{"compound": "ZrMoN", "space_group": "P4/nmm", "method": "r2SCAN, harmonic", "lowest optical phonon at Γ (negative if imaginary) by r2SCAN [cm⁻¹]": 138, "highest phonon at Γ without the LO shift by r2SCAN [cm⁻¹]": 554, "lowest phonon among the waves that double the cell (negative if imaginary) by r2SCAN [cm⁻¹]": 77, "most imaginary phonon (negative, or 0 if there is none) by r2SCAN [cm⁻¹]": 0, "top of the phonon spectrum by r2SCAN [cm⁻¹]": 560, "mean phonon frequency by r2SCAN [cm⁻¹]": 297}
{"compound": "YCl", "space_group": "R-3m", "method": "r2SCAN+rVV10, harmonic", "lowest optical phonon at Γ (negative if imaginary) by r2SCAN [cm⁻¹]": 69, "highest phonon at Γ without the LO shift by r2SCAN [cm⁻¹]": 275, "lowest phonon among the waves that double the cell (negative if imaginary) by r2SCAN [cm⁻¹]": 19, "most imaginary phonon (negative, or 0 if there is none) by r2SCAN [cm⁻¹]": 0, "top of the phonon spectrum by r2SCAN [cm⁻¹]": 275, "mean phonon frequency by r2SCAN [cm⁻¹]": 152}
{"compound": "orthorhombic Ca2CuAg", "space_group": "Amm2, no. 38", "method": "r2SCAN, harmonic", "lowest optical phonon at Γ (negative if imaginary) by r2SCAN [cm⁻¹]": 98, "highest phonon at Γ without the LO shift by r2SCAN [cm⁻¹]": 191, "lowest phonon among the waves that double the cell (negative if imaginary) by r2SCAN [cm⁻¹]": 51, "most imaginary phonon (negative, or 0 if there is none) by r2SCAN [cm⁻¹]": 0, "top of the phonon spectrum by r2SCAN [cm⁻¹]": 191, "mean phonon frequency by r2SCAN [cm⁻¹]": 120}
{"compound": "rhombohedral As2Te2Se", "space_group": "R-3m, no. 166", "method": "r2SCAN+rVV10, harmonic", "remark": "relaxed again to a volume 8% larger than its try's", "lowest optical phonon at Γ (negative if imaginary) by r2SCAN [cm⁻¹]": 51, "highest phonon at Γ without the LO shift by r2SCAN [cm⁻¹]": 224, "lowest phonon among the waves that double the cell (negative if imaginary) by r2SCAN [cm⁻¹]": 14, "most imaginary phonon (negative, or 0 if there is none) by r2SCAN [cm⁻¹]": 0, "top of the phonon spectrum by r2SCAN [cm⁻¹]": 224, "mean phonon frequency by r2SCAN [cm⁻¹]": 110}
{"compound": "D019 LaAl3", "method": "r2SCAN, harmonic", "lowest optical phonon at Γ (negative if imaginary) by r2SCAN [cm⁻¹]": 106, "highest phonon at Γ without the LO shift by r2SCAN [cm⁻¹]": 330, "lowest phonon among the waves that double the cell (negative if imaginary) by r2SCAN [cm⁻¹]": 58, "most imaginary phonon (negative, or 0 if there is none) by r2SCAN [cm⁻¹]": 0, "top of the phonon spectrum by r2SCAN [cm⁻¹]": 330, "mean phonon frequency by r2SCAN [cm⁻¹]": 202}
{"compound": "LaPdSb", "space_group": "P63/mmc", "method": "r2SCAN, harmonic", "lowest optical phonon at Γ (negative if imaginary) by r2SCAN [cm⁻¹]": -27, "highest phonon at Γ without the LO shift by r2SCAN [cm⁻¹]": 183, "lowest phonon among the waves that double the cell (negative if imaginary) by r2SCAN [cm⁻¹]": 34, "most imaginary phonon (negative, or 0 if there is none) by r2SCAN [cm⁻¹]": -27, "top of the phonon spectrum by r2SCAN [cm⁻¹]": 195}
{"compound": "orthorhombic Hf4BN2", "space_group": "Cmcm, no. 63", "method": "r2SCAN, harmonic", "lowest optical phonon at Γ (negative if imaginary) by r2SCAN [cm⁻¹]": 37, "highest phonon at Γ without the LO shift by r2SCAN [cm⁻¹]": 543, "lowest phonon among the waves that double the cell (negative if imaginary) by r2SCAN [cm⁻¹]": 35, "most imaginary phonon (negative, or 0 if there is none) by r2SCAN [cm⁻¹]": 0, "top of the phonon spectrum by r2SCAN [cm⁻¹]": 615, "mean phonon frequency by r2SCAN [cm⁻¹]": 289}
{"compound": "trigonal Ni25Si9", "space_group": "P-3, no. 147", "method": "r2SCAN, harmonic", "lowest optical phonon at Γ (negative if imaginary) by r2SCAN [cm⁻¹]": -40, "highest phonon at Γ without the LO shift by r2SCAN [cm⁻¹]": 428, "lowest phonon among the waves that double the cell (negative if imaginary) by r2SCAN [cm⁻¹]": -25, "most imaginary phonon (negative, or 0 if there is none) by r2SCAN [cm⁻¹]": -40, "top of the phonon spectrum by r2SCAN [cm⁻¹]": 428}
{"compound": "pyrochlore In2Ru2O7", "method": "r2SCAN, harmonic", "lowest optical phonon at Γ (negative if imaginary) by r2SCAN [cm⁻¹]": 76, "highest phonon at Γ without the LO shift by r2SCAN [cm⁻¹]": 748, "lowest phonon among the waves that double the cell (negative if imaginary) by r2SCAN [cm⁻¹]": -39, "most imaginary phonon (negative, or 0 if there is none) by r2SCAN [cm⁻¹]": -39, "top of the phonon spectrum by r2SCAN [cm⁻¹]": 759}
{"compound": "Zn8Al15BO32", "space_group": "R-3m", "method": "r2SCAN, harmonic", "lowest optical phonon at Γ (negative if imaginary) by r2SCAN [cm⁻¹]": -359, "highest phonon at Γ without the LO shift by r2SCAN [cm⁻¹]": 832, "lowest phonon among the waves that double the cell (negative if imaginary) by r2SCAN [cm⁻¹]": -359, "most imaginary phonon (negative, or 0 if there is none) by r2SCAN [cm⁻¹]": -359, "top of the phonon spectrum by r2SCAN [cm⁻¹]": 850}
{"compound": "scheelite-type BaMoO4", "experiment": "highest zone-centre phonon = 892 cm⁻¹ (spontaneous Raman)", "method": "r2SCAN, harmonic", "lowest optical phonon at Γ (negative if imaginary) by r2SCAN [cm⁻¹]": 77, "highest phonon at Γ without the LO shift by r2SCAN [cm⁻¹]": 908, "lowest phonon among the waves that double the cell (negative if imaginary) by r2SCAN [cm⁻¹]": 48, "most imaginary phonon (negative, or 0 if there is none) by r2SCAN [cm⁻¹]": 0, "top of the phonon spectrum by r2SCAN [cm⁻¹]": 912, "mean phonon frequency by r2SCAN [cm⁻¹]": 342}
{"compound": "Tl4Si5O12", "space_group": "C2/c", "method": "r2SCAN, harmonic", "lowest optical phonon at Γ (negative if imaginary) by r2SCAN [cm⁻¹]": -10, "highest phonon at Γ without the LO shift by r2SCAN [cm⁻¹]": 1179, "lowest phonon among the waves that double the cell (negative if imaginary) by r2SCAN [cm⁻¹]": -12, "top of the phonon spectrum by r2SCAN [cm⁻¹]": 1190}
{"compound": "Ag2MgSiS4", "space_group": "Pc", "method": "r2SCAN+rVV10, harmonic", "lowest optical phonon at Γ (negative if imaginary) by r2SCAN [cm⁻¹]": 32, "highest phonon at Γ without the LO shift by r2SCAN [cm⁻¹]": 525, "lowest phonon among the waves that double the cell (negative if imaginary) by r2SCAN [cm⁻¹]": 29, "most imaginary phonon (negative, or 0 if there is none) by r2SCAN [cm⁻¹]": 0, "top of the phonon spectrum by r2SCAN [cm⁻¹]": 545, "mean phonon frequency by r2SCAN [cm⁻¹]": 228}
{"compound": "Hf3AuN", "space_group": "Pm-3m", "method": "r2SCAN, harmonic", "lowest optical phonon at Γ (negative if imaginary) by r2SCAN [cm⁻¹]": 79, "highest phonon at Γ without the LO shift by r2SCAN [cm⁻¹]": 576, "lowest phonon among the waves that double the cell (negative if imaginary) by r2SCAN [cm⁻¹]": -31, "most imaginary phonon (negative, or 0 if there is none) by r2SCAN [cm⁻¹]": -31, "top of the phonon spectrum by r2SCAN [cm⁻¹]": 586}